Simulation summary

ordered Mo$_{0.25}$W$_{0.75}$S$_{1.5}$Se$_{0.5}$ in Cm, monoclinic; PBE+D3(BJ); minimum first-shell coordination distance d$_{min}$ of S: 2.395 Å; longest S–neighbour distance in the first coordination sphere: 2.414 Å
Ba$_{3}$MnO$_{9}$Ta$_{2}$ in P$\bar{3}$m1, trigonal; DFT-r2SCAN; maximum site-projected spin moment: 4.520 μB
Co2Cu in P-3m1, +2% biaxial strain in the (0001) plane; DFT-PBEsol; net magnetic moment μ: 1.07 μB/atom
IrSi in P2$_{1}$3, cubic; DFT-r2SCAN; bulk modulus B: 270 GPa
ordered GeS$_{0.5}$Se$_{0.5}$ in Pmc2$_{1}$, orthorhombic; r2SCAN+rVV10 (remark: doubtful: it includes the strain energy of another functional's geometry); heat of formation: -0.26 eV atom⁻¹
AlAs$_{2}$Ga$_{2}$P in I$\bar{4}$m2, tetragonal, -1.2% biaxial strain parallel to (100); DFT-PBEsol (remark: doubtful); mean electronic dielectric constant ε$_{∞}$: 11.18; long-wavelength refractive index n$_{∞}$ averaged over polarisation directions: 3.343
BiIn$_{5}$Sb$_{4}$ in I$\bar{4}$m2, tetragonal; DFT-PBE; heat of formation: -0.09 eV atom⁻¹
Ba$_{2}$LaO$_{6}$Ta in P4/mmm, tetragonal; PW91 (remark: doubtful: it includes the strain energy of another functional's geometry); heat of formation: -2.97 eV atom⁻¹
ordered Ge$_{0.5}$Sn$_{0.5}$As in R3m, rhombohedral; PET-OMat-S+D3(BJ) (machine-learned potential); heat of formation: 0.12 eV atom⁻¹
CsPbClI2 in Pmmm; PET-OMat-S (machine-learned potential); Voigt–Reuss–Hill shear modulus: 4.02 GPa; VRH-averaged elastic modulus E: 11.03 GPa; Hill-averaged Poisson ratio: 0.373; speed of sound (longitudinal, polycrystalline): 2.083 km s⁻¹; transverse sound velocity v$_{t}$ of the polycrystalline aggregate: 0.938 km s⁻¹; Debye temperature (elastic): 88.05 K
PtS$_{2}$Se$_{2}$Sn, 2D sheet, +0.5% in-plane uniaxial strain perpendicular to the shortest lattice vector; DFT-r2SCAN; orientationally averaged effective hole mass (harmonic average): 0.416 m₀; elastic strain energy: 0.215 meV per atom; uniaxial stress (tension positive): 0.388 N/m
wurtzite BP in P63mc, +1% biaxial strain in the (0001) plane, other dimensions held; DFT-PBE (remark: without LO-TO splitting); maximum zone-center phonon frequency (no LO-TO splitting): 780 cm^-1 [measured: unstrained BP (zinc blende, F-43m): highest zone-centre phonon 794 cm⁻¹ (300 K, Raman scattering)]
GaSe, sheet; DFT-PBEsol; computed minimum direct band gap: 2.047 eV
Cs4BiNbBr12 in R-3m, on the lattice of Cs4BiNbI12; DFT-PBE (remark: doubtful); electron effective mass m*: 6.29 m₀
MgCu2TiO4 in C2/m, +1% biaxial strain in the (100) plane; DFT-PBE; electron effective mass m*: 0.88 m₀
Ga2B2N3As in Pmm2, at 8 GPa; rev-vdW-DF2; orientationally averaged effective hole mass (harmonic average): 1.090 m₀
Ge$_{3}$Ni$_{2}$Pd$_{4}$ in Amm2, orthorhombic; DFT-PBEsol; density of states within about 0.2 eV of the Fermi energy: 0.332 states/eV per atom
AlH3 in R-3c, -0.75% biaxial strain in the (10-10) plane; DFT-PBE; mean atomic volume: 8.4 Å^3/atom [measured: unstrained AlH3 (Pnnm): volume 9.52 Å³/atom (293 K, diffraction)]
Ba2ScTaO6 in P4/mmm; DFT-PBE (remark: without LO-TO splitting); maximum zone-center phonon frequency (no LO-TO splitting): 722 cm^-1
AlGa$_{5}$P$_{6}$ in Pm, monoclinic; DFT-PBE; mean atomic volume: 20.9 Å^3/atom
InLaOTe in R3m, rhombohedral; MACE-MPA-0 (machine-learned potential); C$_{44}$: 14.37 GPa; Hill-averaged Poisson ratio: 0.339; speed of sound (longitudinal, polycrystalline): 3.605 km s⁻¹; transverse sound velocity v$_{t}$ of the polycrystalline aggregate: 1.778 km s⁻¹; Debye temperature (elastic): 198.0 K
GeBiSbTe4, ultrathin sheet; DFT-PBE; a-axis lattice constant: 4.308 Å; mean NN distance: 3.010 Å; thickness d from the bottommost to the topmost atom: 11.25 Å
BSc$_{3}$Sn in Pm$\bar{3}$m, cubic, at the lattice parameters of Sc$_{3}$BPb; DFT-PBEsol; bulk modulus B: 83 GPa
Bi$_{2}$GeS$_{2}$Te$_{2}$ in I$\bar{4}$m2, tetragonal; r2SCAN+rVV10; mean atomic volume: 29.4 Å^3/atom